First-principles data

## TiMo3CN3 (space group P3m1), point defect F_C (next to 3 Mo and 3 Ti), 16.7% F-doped
r²SCAN results
unit-cell parameter a: 2.879 Å
lattice constant c: 22.59 Å
average nearest-neighbor distance at the 6-coordinate dopant site: 2.309 Å
volume change per atom: 0.458 %

## PbSiGe2 (space group R3m), point defect Sn_Pb, 1 in every 7 substituted
GGA-PBEsol results
unit-cell parameter a: 4.161 Å
lattice constant c: 20.66 Å
average nearest-neighbor distance at the 4-coordinate dopant site: 2.604 Å
volume change per atom: -0.705 %

## PtNi3Al4 (space group R3), point defect Ga_Al (next to 6 Al, 6 Ni and 1 Pt), 6.25% Ga-doped
GGA-PBEsol results
unit-cell parameter a: 6.580 Å
lattice constant c: 8.115 Å
average nearest-neighbor distance at the 13-coordinate dopant site: 2.689 Å
volume change per atom: 0.036 %

## CaZn2Sb2 (space group P-3m1), S substituting for Sb, 1 in 12
GGA-PBEsol results
unit-cell parameter a: 4.439 Å
lattice constant c: 7.168 Å
average nearest-neighbor distance at the 4-coordinate dopant site: 2.599 Å
volume change per atom: -1.454 %

## Ti2Mo5 (space group Fmmm), Ta substituting for Mo (next to 6 Mo and 2 Ti), 10% Ta
GGA-PBEsol results
unit-cell parameter a: 3.141 Å
unit cell dimension b: 4.511 Å
lattice constant c: 30.74 Å
average nearest-neighbor distance at the 8-coordinate dopant site: 2.771 Å
volume change per atom: 1.243 %

## Au5Sn (space group R32), Cu substituting for Au (next to 9 Au and 3 Sn), 5% Cu
r²SCAN results
unit-cell parameter a: 5.087 Å
lattice constant c: 14.61 Å
average nearest-neighbor distance at the 12-coordinate dopant site: 2.896 Å
volume change per atom: -1.223 %

## TiCoSi (space group Pnma)
GGA-PBEsol results
unit-cell parameter a: 6.054 Å
unit cell dimension b: 3.673 Å
lattice constant c: 6.812 Å
D_calc: 5.915 g/cm³
average distance from each atom to its closest neighbor: 2.369 Å
separation of the closest pair of atoms: 2.260 Å
measured: a = 6.1 Å (powder, Guinier X-ray diffraction, on the paper's own axes)

## ScNbAl2Sb2 (space group Pm)
GGA-PBEsol results
unit-cell parameter a: 3.945 Å
unit cell dimension b: 3.971 Å
lattice constant c: 7.647 Å
D_calc: 6.245 g/cm³
average distance from each atom to its closest neighbor: 2.816 Å
average nearest-neighbor distance around Al (CN = 6): 2.819 Å